First-principles data

| Crystal | Symmetry | System | experiment | Method | Remark | Result |
|---|---|---|---|---|---|---|
| Tl5Te3 | No. 140 | - | - | DFT (LDA) | - | electronic DOS in a window of about ±0.4 eV centered on the Fermi energy 0.438 states/eV per atom |
| body-centered cubic vanadium | - | - | - | WC | - | electronic DOS in a window of about ±0.4 eV centered on the Fermi energy 1.681 states/eV per atom |
| Ba3Cu2Fe2O5Se2 | No. 139 | neutral Se vacancy defect (Vac_Se), 28-atom host supercell | - | DFT-PBEsol | not the ground state | electronic DOS in a window of about ±0.4 eV centered on the Fermi energy 0.427 states/eV per atom; near-EF spin polarization -22.91 %; total spin moment per cell 15.72 μB; largest atomic spin magnetic moment 3.210 μB |
| cubic Laves phase YCo2 | Fd-3m | Sr substituting for Y, 6.25% Sr | - | optPBE-vdW | - | electronic DOS in a window of about ±0.4 eV centered on the Fermi energy 1.253 states/eV per atom; near-EF spin polarization -41.62 %; total spin moment per cell 24.54 μB; largest atomic spin magnetic moment 0.925 μB |
| SrMg4AgZn2 | No. 166 | - | - | r2SCAN+D3(BJ)-ATM | - | electronic DOS in a window of about ±0.4 eV centered on the Fermi energy 0.385 states/eV per atom |
| Mg8Ag2In | No. 44 | Cd substitutional on In (Cd_In), 1 out of 4 | - | DFT-PBEsol | - | electronic DOS in a window of about ±0.4 eV centered on the Fermi energy 0.324 states/eV per atom |
| ScZrRuFe | No. 216 | Ta substitutional on Zr (Ta_Zr), 1 out of 8 | - | r2SCAN+SOC | doubtful | electronic DOS in a window of about ±0.4 eV centered on the Fermi energy 0.613 states/eV per atom |
| Hf4In2BN | No. 164 | Al substitutional on B (Al_B), 1 out of 4 | - | rev-vdW-DF2 | - | electronic DOS in a window of about ±0.4 eV centered on the Fermi energy 0.447 states/eV per atom |
| Cs2AgPbCl6 | No. 87 | - | - | DFT-r2SCAN | - | electronic DOS in a window of about ±0.4 eV centered on the Fermi energy 0.148 states/eV per atom |
| V6IrNi | No. 200 | Au substitutional on Ir (Au_Ir), 1 out of 4 | - | DFT (LDA) | - | electronic DOS in a window of about ±0.4 eV centered on the Fermi energy 1.157 states/eV per atom |
| Pt2B | No. 194 | Se substitutional on B (Se_B), 1 out of 8 | - | DFT-PBEsol | - | electronic DOS in a window of about ±0.4 eV centered on the Fermi energy 0.466 states/eV per atom |
| Ti10PdSb5 | No. 5 | neutral Ti-on-Sb antisite (Ti_Sb) (next to 10 Ti), 32-atom host supercell | - | DFT-r2SCAN | - | electronic DOS in a window of about ±0.4 eV centered on the Fermi energy 0.925 states/eV per atom |
| Zr5Ta3C4 | No. 8 | - | - | MS-PBEl | - | electronic DOS in a window of about ±0.4 eV centered on the Fermi energy 0.550 states/eV per atom |
| L10 NiFe | No. 123 | - | NiFe (alloy, Fm-3m): ordered moment = 2.6 μB (for Fe, neutron diffuse scattering) | DFT-PBEsol | - | electronic DOS in a window of about ±0.4 eV centered on the Fermi energy 0.833 states/eV per atom; near-EF spin polarization -20.74 %; largest atomic spin magnetic moment 2.565 μB |
| Nb3MoCo2Cu2 | No. 99 | - | - | r2SCAN+rVV10 | - | electronic DOS in a window of about ±0.4 eV centered on the Fermi energy 0.917 states/eV per atom |
| YTa2Ge2 | No. 139 | - | - | SOGGA | - | electronic DOS in a window of about ±0.4 eV centered on the Fermi energy 0.326 states/eV per atom |